When Al8As3Sb5 (space group R3m) (R3m order with 12% unlike pairs) is calculated with DFT (PBEsol), the mean atomic volume is 27 A^3/atom.
We ran TM on orthorhombic MgCaSr2Cl8 (space group Cmmm, orthorhombic) (-1% biaxial strain in the (100) plane) and found that its mean atomic volume is 28 A^3/atom.
When orthorhombic Sn3Mg4S7 (space group Imm2, orthorhombic) is calculated with hybrid DFT (HSE06), the mean atomic volume is 21 A^3/atom.
When rhombohedral NiCo2Si2 (space group R3m, rhombohedral) is calculated with DFT (PBEsol), the mean atomic volume is 11 A^3/atom.
When trigonal WVS3Se (space group P3m1, trigonal) is calculated with r²SCAN+D3(BJ), the mean atomic volume is 18 A^3/atom.
When hexagonal TaB2 (-0.5% uniaxial strain along [0001]) is calculated with DFT (r2SCAN), the mean atomic volume is 9 A^3/atom. When unstrained TaB2 (P6/mmm) is measured, the volume is 8.90 Å³/atom (diffraction).
We ran r²SCAN+D3(BJ) on tetragonal Bi3S3O2 (space group I4/mmm, tetragonal) (at 2 GPa) and found that its mean atomic volume is 20 A^3/atom. Measurements on Bi3S3O2 (I4/mmm) at ambient pressure find a volume of 20.31 Å³/atom (diffraction).
When orthorhombic Au2PbGeO4 (space group I222, orthorhombic) is calculated with hybrid DFT (HSE06), the mean atomic volume is 17 A^3/atom.
We ran PET-OMat-S (machine-learned potential) on tetragonal PdSc5Si4 (space group P4/mmm, tetragonal) and found that its mean atomic volume is 18 A^3/atom.
We ran DFT (r2SCAN) on monoclinic Sn3Ru7 (space group C2/m, monoclinic) and found that its mean atomic volume is 15 A^3/atom.
When hexagonal SnTi2N (space group P63/mmc, hexagonal) (+1% biaxial strain in the (0001) plane) is calculated with N12, the mean atomic volume is 14 A^3/atom.
We ran DFT (r2SCAN) on tetragonal PdBa2S (space group P4/mmm, tetragonal) and found that its mean atomic volume is 33 A^3/atom.
We ran SCAN+rVV10 on fluorite CaF2 (-3% biaxial strain in the (110) plane) and found that its mean atomic volume is 13 A^3/atom. Experimentally, unstrained CaF2 (Fm-3m) has a volume of 13.59 Å³/atom (298 K, diffraction).
When tetragonal CuAgPS4 (space group I-4, tetragonal) is calculated with DFT (r2SCAN), the mean atomic volume is 22 A^3/atom.
We ran MACE-MPA-0 (machine-learned potential) on Nb7Co6 (space group R-3m) and found that its mean atomic volume is 14 A^3/atom.
When Mo4AuGeC2 (space group P-6m2) (-1.6% uniaxial strain along [11-20]) is calculated with hybrid DFT (HSE06), the mean atomic volume is 13 A^3/atom.
When Sn5Pb3Si2 (space group Imm2) is calculated with SevenNet-0 (machine-learned potential) (remark: doubtful: it relaxed to a cell whose proportions differ from the given one's by over 8%), the mean atomic volume is 35 A^3/atom.
We ran DFT (PBEsol) on W2Au10Zn3Pd (space group Amm2) (-1.5% biaxial strain in the (001) plane) and found that its mean atomic volume is 16 A^3/atom.
When monoclinic Zn3Hg2Mg2S7 (space group Cm, monoclinic) is calculated with DFT (r2SCAN), the mean atomic volume is 22 A^3/atom.
We ran hybrid DFT (HSE06) on Lu2ZnNi2 (space group Immm) (-3% uniaxial strain along [100]) and found that its mean atomic volume is 18 A^3/atom.
We ran hybrid DFT (HSE06) on MnFe8Pt2Ni (space group Pmm2) (remark: doubtful) and found that its mean atomic volume is 13 A^3/atom.
When rhombohedral ZrCdO3 (space group R-3, rhombohedral) is calculated with DFT (r2SCAN), the mean atomic volume is 13 A^3/atom.
We ran DFT (LDA) on MnCo2Ni (space group I-4m2) and found that its mean atomic volume is 10 A^3/atom.
We ran GFN1-xTB (tight binding) on trigonal WSi7C8 (space group P3m1, trigonal) and found that its mean atomic volume is 12 A^3/atom.